Within PBEsol, Mg2CdSnS4 (space group R3m) (remark: without LO-TO splitting) is found to have a highest optical phonon frequency at Γ of 342 cm-1. Nb5VN3 (space group Cm) was studied in r2SCAN+rVV10 (remark: doubtful: it includes the strain energy of another functional's geometry), where its ΔE_mix vs. P-31m Nb2N and P-31m V2N equals 34.39 meV per atom. rhombohedral ordered Cd0.6Zn0.4Se0.4Te0.6 (space group R3m) (+1.5% (0001) biaxial strain, out-of-plane dimension fixed) was studied in PET-OMat-S (machine-learned potential), where its lowest zone-center optical phonon frequency (negative if imaginary) equals 24.56 cm-1. triclinic AgAlGeS3Se (space group P1) was studied in r2SCAN+D3(BJ), where its calculated E_gap equals 2.2 eV. Within r2SCAN, trigonal Ca2MgTe3 (space group P-3m1) is found to have a Debye temperature ΘD from the average sound velocity of 258.1 K. cubic Mg2SrY (space group Fm-3m) was studied in LDA, where its calculated E_gap equals 0.0 eV. Within PBEsol, tetragonal BaFMgN (space group P4/nmm) is found to have a calculated lowest direct bandgap of 2.542 eV. Within MS0, triclinic AgBa2CuO8 (space group P1) (remark: doubtful) is found to have an orientationally averaged effective hole mass (harmonic average) of 2.710 m_e. tetragonal IrLaNaSr2 (space group P4/mmm) was studied in r2SCAN, where its density equals 4.342 g/cm3, its avg. NN distance rNN equals 3.126 Å, its lattice constant a equals 6.097 Å, its c equals 5.446 Å and its average Na-site bond length (12 nearest neighbors) equals 4.162 Å. LuF3 (space group Pm-3m) (started as Pm-3m) was studied in PBEsol, where its volume equals 19 Å³ per atom. Within PBEsol+U, rhombohedral F6MnTl (space group R-3) is found to have a magnetization M of 0.5 μB/atom. Within WC, trigonal CsSe2Y (space group P-3m1) is found to have a me* of 0.49 m_e. Within BLYP, ScZrRhCu (space group F-43m) (+2.25% biaxial strain in the (001) plane, other dimensions held) is found to have a DOS within ~0.2 eV of EF of 0.809 states/eV per atom and an average vF of 3.632 10⁵ m/s. AlB3PAs3 (space group Pm) was studied in PET-OMat-S (machine-learned potential), where its bulk modulus B0 equals 109 GPa. Within PET-OMat-S (machine-learned potential), rhombohedral O4Sc2Zn (space group R3m) (pressure: 4 GPa) is found to have a volume of 12 Å³ per atom. Within r2SCAN, tetragonal CCdN2 (space group I-4m2) is found to have an orientationally averaged effective hole mass (harmonic average) of 0.915 m_e. Within r2SCAN, LuCoH6 (space group R-3m) (+0.75% biaxial strain in the (0001) plane) is found to have a lattice constant a of 4.231 Å, a c of 10.91 Å, a density of 7.068 g/cm3, an avg. NN distance rNN of 1.603 Å, a smallest first-neighbour distance of lutetium of 2.333 Å and a maximum distance from Lu to its first-shell neighbors of 2.333 Å. trigonal PtS4Se2Zr2 (space group P3m1) was studied in rVV10, where its elastic tensor component C33 equals 41.09 GPa, its elastic tensor component C44 equals 12.35 GPa and its ν (Hill average) equals 0.244. Within PBEsol, cubic F6TaTl (space group Fm-3m) is found to have a bulk modulus B0 of 16 GPa. NbRuRhPt (space group Pmmm) was studied in optB88-vdW, where its DOS within ~0.2 eV of EF equals 0.578 states/eV per atom and its average vF equals 5.033 10⁵ m/s. tetragonal AsBrCl5Cs2Na (space group I4mm) was studied in r2SCAN+D3(BJ) (remark: doubtful: it includes the strain energy of another functional's geometry), where its enthalpy of formation equals -1.7 eV per atom. tetragonal Co2Ge2Zr (space group I4/mmm) was studied in r2SCAN, where its lattice constant a equals 3.794 Å, its c equals 9.983 Å, its density equals 8.191 g/cm3, its avg. NN distance rNN equals 2.418 Å, its smallest first-neighbour distance of zirconium equals 2.947 Å and its maximum distance from Zr to its first-shell neighbors equals 3.135 Å. KAgO2 (space group C2/c) (+1.5% biaxial strain in the (001) plane, other dimensions held) was studied in AM05, where its strain energy equals 1.513 meV per atom and its average in-plane stress (tensile positive) equals 0.780 GPa. Within SCAN+rVV10, trigonal C5Si4Ti (space group P3m1) is found to have an orientationally averaged effective hole mass (harmonic average) of 0.708 m_e. Ga6Se5S (space group P3m1) was studied in rVV10, where its orientationally averaged effective hole mass (harmonic average) equals 0.136 m_e, its G_Hill equals 18.18 GPa, its isotropic Young's modulus in the Voigt–Reuss–Hill (VRH) scheme equals 45.91 GPa, its elastic tensor component C11 equals 89.10 GPa and its elastic tensor component C12 equals 23.76 GPa. orthorhombic O2Sr (space group Cmcm) (-3% strain applied along the [100] axis) was studied in PBEsol (remark: without LO-TO splitting), where its highest optical phonon frequency at Γ equals 897 cm-1. As measured, unstrained O2Sr (I4/mmm) has a highest zone-centre phonon of 865 cm⁻¹ (powder, Raman). orthorhombic ordered In0.8Ga0.2As0.2Sb0.8 (space group Imm2) (-1.2% (001) biaxial strain) was studied in PET-OMat-S (machine-learned potential), where its volume equals 33 Å³ per atom. triclinic ordered HfSnTe2.5S1.5 (space group P1) was studied in rVV10, where its enthalpy of formation equals -0.6 eV per atom. tetragonal Co4FeSc5 (space group P4/mmm) was studied in PBEsol, where its transverse acoustic velocity vT in polycrystalline form equals 3.215 km s⁻¹ and its Debye temperature ΘD from the average sound velocity equals 438.6 K. Within OFR2, orthorhombic Na3NbS2Se2 (space group Fmm2) is found to have a me* of 1.57 m_e. monoclinic Cd2Cs2Po2S (space group C2/m) (+3% strain applied along the [001] axis) was studied in r2SCAN+SOC, where its calculated lowest direct bandgap equals 0.907 eV. Within r2SCAN+SOC, Fr2TlScCl6 (space group Fm-3m) is found to have a calculated E_gap of 3.8 eV.